DFT results

Q: What does MEAM (force field) give for MnFeCo3Ni3 [P-4m2] (+3.6% biaxial strain in the (001) plane)?
A: The volume is 12 Å³/atom.

Task: estimate the r2SCAN result for FeSi-type ruthenium monosilicide [P2₁3] (under biaxial strain of +1.5% in the (001) plane).
Answer: volume 13 Å³/atom

Task: estimate the PBE+D3(BJ) result for ordered ZrNCl₀.₅Br₀.₅ [Pmm2].
Answer: volume 20 Å³/atom

Task: estimate the PBE result for zinc-blende cadmium(II) telluride.
Answer: volume 36 Å³/atom
As measured, it has a volume of 34.01 Å³/atom (diffraction).

Q: What does PBE give for ordered W₀.₅Mo₀.₅N [Pmm2] (under biaxial strain of -1% in the (010) plane)?
A: The volume is 10 Å³/atom.

Task: estimate the PBEsol result for Sn₃In₂Ag₂Au₃ [Pm] (at 1.5 gigapascals).
Answer: volume 21 Å³/atom

Q: What does PBE give for InNaClI [R3m] (at 2 gigapascals)?
A: The volume is 30 Å³/atom.

Task: estimate the MACE-MPA-0 (machine-learned potential) result for VNb₂Ta₃N₆ [P3] (under biaxial strain of -1.2% in the (0001) plane).
Answer: volume 11 Å³/atom

Q: What does PBE give for NiIrC [Fdd2]?
A: The volume is 11 Å³/atom.

Q: What does LDA give for V₃Ti₃C₄ [P3m1]?
A: The volume is 11 Å³/atom.

Q: What does PBEsol give for lacunar spinel GaMo₄Se₈ (under biaxial strain of -1.6% in the (001) plane)?
A: The volume is 20 Å³/atom.
Experimentally, unstrained GaMo4Se8 (F-43m) has a volume of 20.28 Å³/atom (300 K, diffraction).

Q: What does r2SCAN give for TaGeSi [Fdd2] (uniaxially strained by +0.5% along [100])?
A: The volume is 15 Å³/atom.

Q: What does GFN1-xTB (tight binding) give for lonsdaleite germanium (under biaxial strain of +1.2% in the (0001) plane)?
A: The volume is 25 Å³/atom.
Measurements on unstrained Ge (Fd-3m) find a volume of 22.64 Å³/atom (298 K, diffraction).

Q: What does MACE-MPA-0 (machine-learned potential) give for MoSrO₂S [P4/mmm]?
A: The volume is 17 Å³/atom.

Q: What does rev-vdW-DF2 give for ordered Hf₀.₅Zr₀.₅O₂ [I-4m2]?
A: The volume is 14 Å³/atom.

Q: What does PBE+U give for Sr3ZrTi2O9 [P4/mmm]?
A: The volume is 13 Å³/atom.